First-principles data

Q: What does DFT-PBE give for TlAlBi2 in P4/mmm, No. 123?
A: The volume per atom is 29.2 Å³ per atom.

Experiment gives Ti3Hg (Pm-3n) a volume of 17.44 Å³/atom (diffraction).
Q: What does DFT-PBE give for A15 Ti3Hg?
A: The volume per atom is 17.6 Å³ per atom.